Au₂Sc(100) surface (space group #139), slab thickness = 3.5 Å | DFT-r2SCAN (remark: doubtful: it includes the strain energy of another functional's geometry) | surface energy 1.59 J/m²
CdMn₂Si (space group #123) | PET-OMat-S (machine-learned potential) | volume 14.0 Å³ per atom
ordered AlAs₀.₂Sb₀.₈(112̄0) surface (space group #160), slab thickness = 4.3 Å | DFT-PBE (remark: doubtful: it includes the strain energy of another functional's geometry) | surface energy 0.45 J/m²
ZrTaW2Si8 (space group C222) | DFT-PBEsol | bulk modulus 183 GPa
ordered In₀.₅Ga₀.₅Se, mercury dopant on an indium site in a sheet, 1/8 substitution | DFT-r2SCAN | lattice constant a 3.897 Å | lattice constant b 10.50 Å | height between the outermost atoms 3.389 Å | mean distance from the doped site to its 4 nearest neighbours 2.781 Å | change in area per atom -0.349 %
C49 titanium disilicide(100) surface, slab thickness = 5.3 Å | DFT (LDA) | work function 4.61 eV; vs measured: TiSi2 (Fddd): work function = 4 eV (approximate mid-value of reported values)
scheelite-type silver(I) perrhenate, neutral vacancy on the silver sublattice, 24-atom host supercell, chemical potentials taken from the elemental phases | LAK (remark: doubtful: it includes the strain energy of another functional's geometry) | formation energy 2.58 eV
LuGe₂NbO₈ (space group #119) | SevenNet-l3i5 (machine-learned potential) | shear modulus (Hill average) 76.77 GPa | Young's modulus (Hill average) 202.7 GPa | elastic constant C11 320.7 GPa | elastic constant C12 79.86 GPa | elastic constant C13 125.0 GPa | elastic constant C33 414.5 GPa
Ni₅Pd₄Fe₂Mn (space group #25) | DFT-PBEsol | lattice constant a 3.633 Å | lattice constant b 3.671 Å | lattice constant c 11.05 Å
hafnium monocarbide (HfC), (001) slab, ~12 Å thick, outermost Hf replaced by V | DFT-PBE | work function 4.50 eV
TeMoO₆ (space group #103) | DFT-r2SCAN | highest zone-centre vibration of the computed cell 1071 cm⁻¹
Mg4CdCuO6 (space group P2/m), N substituting for O (site 1 of 4), 4.17% N | DFT (LDA) (remark: doubtful) | net spin moment of the cell 5.002 μB
Pt₂YSi₂ (space group #129) | DFT-PBE | density of states within about 0.2 eV of the Fermi level 0.489 states/eV per atom
Ru₂LaAs₂(100) surface (space group #139), slab thickness = 4.2 Å | PET-OMAD-S (machine-learned potential) | surface energy 1.30 J/m²
HfSnSi₂O₈ (space group #2) | DFT-PBEsol | hole mass (harmonic mean over directions) 1.739 m_e
ordered Hg₀.₂₅Zn₀.₇₅S(010) surface (space group #8), slab thickness = 3.9 Å | DFT-PBE | computed smallest direct gap 2.494 eV
ordered In₀.₅Al₀.₅As₀.₇₅Sb₀.₂₅ (space group #160), neutral vacancy on the antimony sublattice, 32-site supercell | DFT-PBE (remark: doubtful) | net spin moment of the cell 0.440 μB | largest spin moment on one atom 0.090 μB
silver cobaltite (AgCoO₂) (space group #166) | DFT-r2SCAN | computed widest gap near the Fermi level 1.056 eV | computed gap between filled and empty levels 1.056 eV
TaNbN (space group P4/nmm), (100) surface, 7.9 Å film | DFT-PBE | mean distance to the nearest neighbour 2.133 Å | distance between the film's outermost nuclei 6.579 Å | shortest distance between two atoms 2.006 Å
ordered TiSi₀.₅Ge₀.₅N₂O (space group #1) | DFT-PBE | volume 15.1 Å³ per atom
chalcopyrite lithium gallium ditelluride | HSEsol | computed smallest direct gap 2.291 eV; vs measured: band gap = 2.31 eV (chalcopyrite)
In2Ga3AlSb6 (space group P3m1), S substituting for Sb (site 6 of 6), 1 in 18 | PBEsol+D3(BJ) (remark: doubtful: it includes the strain energy of another functional's geometry) | substitution energy -0.45 eV
Ti₂Sc₂O₇ (space group #12), lead dopant on a scandium site, doped with 25% lead | r²SCAN+rVV10 | net spin moment of the cell 1 μB | largest spin moment on one atom 0.231 μB
Al3PAsSb (space group P3m1), neutral Al vacancy (next to 1 As and 3 Sb), 24-atom cell | DFT-r2SCAN | mean outward shift of the defect site's first shell of neighbours -0.250 Å | largest shift of a host atom 0.304 Å
NbScNa₄N₄ (space group #10) | PET-OMat-S (machine-learned potential) | volume 16.5 Å³ per atom
B1 calcium sulphide, phosphorus dopant on a sulfur site, doped with 6.25% phosphorus | DFT (LDA) | computed widest gap near the Fermi level 1.634 eV | computed gap between filled and empty levels 0.000 eV; vs measured: undoped CaS (Fm-3m): band gap = 4.41 eV
AlIn3As4 (space group P-43m) | DFT-PBE | formation energy -0.30 eV per atom
nickel (Ni), (111) facet, slab thickness = 6.0 Å | DFT-PBE | density of states within about 0.2 eV of the Fermi level 1.793 states/eV per atom | spin polarisation near the Fermi level -82.36 % | largest spin moment on one atom 0.770 μB
fergusonite lanthanum orthoniobate (space group #15) | DFT-PBE | computed band gap 3.68 eV; vs measured: band gap = 4.35 eV (monoclinic fergusonite, powder, UV-vis diffuse reflectance)
ordered Ge₂.₅Si₀.₅N₄ (space group #82) | SevenNet-0 (machine-learned potential) | shear modulus (Hill average) 96.90 GPa | Young's modulus (Hill average) 247.8 GPa | elastic constant C11 257.9 GPa | elastic constant C12 146.4 GPa | elastic constant C13 148.2 GPa | elastic constant C33 278.7 GPa
PbSnSSe (space group R3m), (11-20) surface, 8.4 Å film | DFT-PBEsol | mean distance to the nearest neighbour 2.695 Å | distance between the film's outermost nuclei 6.457 Å | shortest distance between two atoms 2.626 Å
ordered Sn₀.₅Ge₀.₅S₀.₅Se₀.₅ (space group #160), neutral vacancy on the tin sublattice, 28-site supercell | DFT-HSE06 | computed widest gap near the Fermi level 0.571 eV | computed gap between filled and empty levels 0.000 eV